Within SevenNet-0 (machine-learned potential), Ca2Ni3CuSiGe in P3m1 (2 + 2 superlattice) is found to have a cell volume per atom of 17.7 Å³/atom.

Cu2C2N2SeS in Pm (3 + 3 superlattice) was studied in r²SCAN, where its cell volume per atom equals 18.2 Å³/atom.

A15 Cr3Ge was studied in HSE, where its cell volume per atom equals 11.5 Å³/atom.

Hf4MnFeIr2 in P4/nmm (2 + 2 superlattice) was studied in SevenNet-0 (machine-learned potential), where its cell volume per atom equals 16.7 Å³/atom.

SnGeS4 in I-4 (1 + 1 superlattice) was studied in GGA-PBEsol, where its cell volume per atom equals 25.4 Å³/atom.

Fe2Co2Al3Si in P4mm (2 + 2 superlattice) was studied in MACE-MPA-0 (machine-learned potential), where its cell volume per atom equals 11.2 Å³/atom.

Sr4RhAu in Pmmn (2 + 2 superlattice) was studied in GGA-PBEsol, where its cell volume per atom equals 33.4 Å³/atom.

Within r²SCAN, Mo2FeCoIr4 in Pmmm (2 + 2 superlattice) is found to have a cell volume per atom of 13.5 Å³/atom.

Within r²SCAN, IrPtSi2 in P2_1/c (2 + 2 superlattice) is found to have a cell volume per atom of 14.6 Å³/atom.

Within HSE, YGaSi2 in P4/mmm is found to have a cell volume per atom of 18.2 Å³/atom.

rock salt CdTe was studied in TPSS, where its cell volume per atom equals 28.3 Å³/atom. In experiments on CdTe (F-43m), the volume is 34.01 Å³/atom (diffraction).

Mg2RuIrZn2 in Amm2 (1 + 1 superlattice) was studied in GGA-PBEsol, where its cell volume per atom equals 14.5 Å³/atom.

Within r²SCAN, TiVB2 in P2_1/c (2 + 2 superlattice) is found to have a cell volume per atom of 9.8 Å³/atom.

Within HSE, SrCo2Ga2 in Fddd is found to have a cell volume per atom of 18.1 Å³/atom.

Within GGA-PBEsol, Pt4CoNi in P4/nmm is found to have a cell volume per atom of 13.6 Å³/atom.

Ti2Nb2C3 in C2/m was studied in r²SCAN, where its cell volume per atom equals 12.1 Å³/atom.